Calculated properties

| Compound | Symmetry | Theory | Remark | Top optical phonon [cm⁻¹] | measured |
|---|---|---|---|---|---|
| GaCuS₂ | P3m1 | MACE-MPA-0 (machine-learned potential) | without LO-TO splitting | 353 | GaCuS2 (chalcopyrite, I-42d): highest zone-centre phonon 372 cm⁻¹ (Raman spectroscopy) |
| Fe2SSe | P21/m | rVV10 | doubtful; without LO-TO splitting | 383 | - |
| CuCo | C2/m | PET-OMat-S (machine-learned potential) | without LO-TO splitting | 276 | - |
| GaInSe₂ | Pm | SevenNet-l3i5+D3(BJ) (machine-learned potential) | without LO-TO splitting | 261 | - |
| Bi₃Sr₂K₅ | I4/mmm | PET-OMat-S (machine-learned potential) | without LO-TO splitting | 121 | - |
| Ga₂InSe₂S | Cm | PET-OMAD-S+D3(BJ) (machine-learned potential) | without LO-TO splitting | 335 | - |
| NbTaN | P4/nmm | GGA-PBEsol | without LO-TO splitting | 593 | - |
| Pt₂GeSi | P2₁/m | SevenNet-l3i5 (machine-learned potential) | without LO-TO splitting | 350 | - |
| NiTiGeSi | Pmn2₁ | MACE-MPA-0 (machine-learned potential) | without LO-TO splitting | 312 | - |
| CuNi₂Co | P4mm | PET-OMat-S (machine-learned potential) | without LO-TO splitting | 283 | - |
| Ga₂In₂S₃Te | Cm | PET-OMAD-S+D3(BJ) (machine-learned potential) | without LO-TO splitting | 347 | - |
| Al₂Ru₃Nb | Cmmm | PET-OMat-S (machine-learned potential) | without LO-TO splitting | 329 | - |
| Zn2AsBr | R3m | PET-OMAD-S+D3(BJ) (machine-learned potential) | without LO-TO splitting | 284 | - |
| Al₅Cu₄Fe | P4/mmm | PET-OMat-S (machine-learned potential) | without LO-TO splitting | 401 | - |
| Fe3Co2Al | P4/mmm | EAM (force field) | without LO-TO splitting | 295 | - |
| AlCu₂Ni | F4̄3m | EAM (force field) | without LO-TO splitting | 278 | - |
| HfWSe₄ | Cm | optB88-vdW | without LO-TO splitting | 246 | - |
| Cd₅S₂SeTe₂ | R3m | PET-MAD-S 1.6 (machine-learned potential) | without LO-TO splitting | 279 | - |
| NiZnGa4 | C2/m | PET-OMat-S (machine-learned potential) | without LO-TO splitting | 235 | - |
| NiFe₂Ru | P4/mmm | GGA-PBE | without LO-TO splitting | 236 | - |
| W2CoPtP2 | Pmn21 | MACE-MPA-0 (machine-learned potential) | without LO-TO splitting | 406 | - |
| Cu₃Pd₂ | R3̄m | EAM (force field) | without LO-TO splitting | 248 | - |
| InBP₂ | R3m | MACE-MPA-0 (machine-learned potential) | without LO-TO splitting | 595 | - |
| Al₂GaEuAs | P3m1 | GGA-PBEsol | without LO-TO splitting | 293 | - |